Computed values

* Pd2GaSb, (100) film, about 7 Å thick (on the ordered crystal's own axes): PBE work function Φ 4.54 eV
* zinc-blende Sn0.5Ge0.5(110) slab, H-terminated 6.5 Å slab: PET-OMat-S (machine-learned potential) surface formation energy with respect to the bulk and H2 molecules 0.333 J/m²
* SnHfSi2O8 (Imm2): PBE calculated E_gap 2.67 eV
* Sr2ZnBi2 (Ibam), La-for-Sr substitution (LaSr), with 12.5% lanthanum: vdW-DF D(E) averaged from about 0.4 eV below to about 0.4 eV above EF 0.196 states/eV per atom
* Mo3Te2Se4, two-dimensional (2D) nanosheet: PBE (remark: doubtful: the cell and its end members may not have kept one structure) mixing enthalpy ΔH_mix with respect to MoTe2 and MoSe2 in the same 2D structure 6.882 meV per atom
* rutile VO2(100) slab, 13.6 Å thin film: PBE D(E) averaged from about 0.2 eV below to about 0.2 eV above EF 0.705 states/eV per atom
* GeSb2STe3 (R3m): LDA+SOC (remark: doubtful: it includes the strain energy of another functional's geometry) formation energy per atom -0.14 eV atom⁻¹
* CsKO (F-43m): LDA calculated largest energy gap near the Fermi level 1.787 eV, calculated highest occupied to lowest unoccupied eigenvalue gap 1.787 eV
* BaSrPI (R3m): PBEsol unit-cell parameter a 4.575 angstrom, unit cell dimension c 23.94 angstrom
* HfZrO4 (P21), (100) surface, 15.3 Å film: PBE0@PBE ionization potential 8.81 eV
* FeNi3I4Br4, sheet: PBEsol D(E) averaged from about 0.4 eV below to about 0.4 eV above EF 0.563 states/eV per atom, DOS spin polarization near EF -53.15 %, maximum spin magnetic moment on a single atom 3.373 μ_B
* NbW2Mo2 (Cm), (010) surface, 6.8 Å film: PBE surface energy σ 3.03 J/m²
* SnGe4Se2Te3(010) slab (Cm), 6.2 Å thin film: HSE06@PBE (remark: doubtful) calculated minimum direct band gap 0.883 eV
* Ge2N2O (Cmc21): PBE unit-cell parameter a 9.460 angstrom, unit-cell parameter b 5.852 angstrom, unit cell dimension c 5.193 angstrom, volumetric mass density 4.373 g/cm^3, mean nearest-neighbour distance 1.817 angstrom, shortest interatomic distance 1.794 angstrom [expt.: a = 9.312, b = 5.755, c = 5.105 Å (time-of-flight neutron diffraction, on the paper's own axes)]
* ZrTiSe2Te2, two-dimensional (2D) nanosheet: LDA (remark: doubtful) work function Φ 5.16 eV
* WTaS2Se2 (P-6m2), neutral Li interstitial, 24-atom cell: rev-vdW-DF2 D(E) averaged from about 0.4 eV below to about 0.4 eV above EF 0.338 states/eV per atom